Simulation summary

When ordered AgTa0.5Nb0.5O3 (R3) (under biaxial strain of +2% in the (0001) plane) is calculated with rev-vdW-DF2, the mean atomic volume is 12.5 Å^3/atom.

We ran DFT-PBEsol on α-iron and found that its mean atomic volume is 11.0 Å^3/atom. Experiment gives it a volume of 11.64 Å³/atom (10 K, diffraction).

We ran PBE+D3(BJ) on WS2 (P63/mmc) and found that its lattice parameter a is 3.154 Å, its c is 12.14 Å, its ρ_calc is 7.873 g/cc, its average nearest-neighbor distance ⟨dNN⟩ is 2.407 Å, its minimum distance from S to its nearest neighbors is 2.407 Å and its longest S bond length in the first coordination shell is 2.407 Å. Measurements on it find a = 3.154 Å (2H) and a density of 7.5 g/cm³ (hexagonal, 298 K).

When HfSnSe2Te2 (Pm) (under biaxial strain of +1.2% in the (100) plane) is calculated with r2SCAN+D3(BJ), the longest Te bond length in the first coordination shell is 2.961 Å and the strain perpendicular to the (100) plane is -0.975 %.

When Ga4PAs2Sb (Pm) (-1% biaxial strain in the (100) plane) is calculated with DFT-PBEsol, the longest P bond length in the first coordination shell is 2.435 Å and the strain perpendicular to the (100) plane is 0.494 %.

When Mn3Fe3Ga2 (C2/m) (+2.4% biaxial strain parallel to (010), zero out-of-plane strain) is calculated with DFT-PBEsol, the average nearest-neighbor distance ⟨dNN⟩ is 2.524 Å, the minimum distance from Fe to its nearest neighbors is 2.525 Å and the longest Fe bond length in the first coordination shell is 2.659 Å.

When BaSnNb2O6 (P4/mmm) (-2% biaxial strain in the (001) plane) is calculated with DFT-PBEsol, the strain perpendicular to the (001) plane is 1.256 %.

We ran DFT (LDA) on ordered In0.5Ga0.5P0.5Sb0.5 (P3m1) (under biaxial strain of -1.2% in the (0001) plane) and found that its lowest q = 0 optical phonon frequency ν_opt (minus sign if imaginary) is 41.67 cm-1.

When ThZn2 (P6/mmm) (+2.4% [1-100]/[11-20] shear strain) is calculated with DFT (r2SCAN) (remark: doubtful), the Fermi velocity averaged over the Fermi surface is 3.440 10⁵ m/s.

We ran vdW-DF-cx on ordered In0.5Ga0.5N (P3m1) (-4.5% [1-100] uniaxial strain, lateral dimensions fixed) and found that its theoretical VBM–CBM gap is 0.19 eV. Experimentally, In0.5Ga0.5N (alloy, wurtzite, P63mc) has a band gap of 1.75 eV (film, 295 K, optical absorption).

We ran DFT-PBEsol on CsKCa2P2 (Pmmm) and found that its mean atomic volume is 34.8 Å^3/atom.

We ran DFT (r2SCAN) on Cr4GaSe8 (F-43m) (at the lattice parameters of Mo4GaSe8) and found that its magnetization M is 0.85 Bohr magnetons per atom.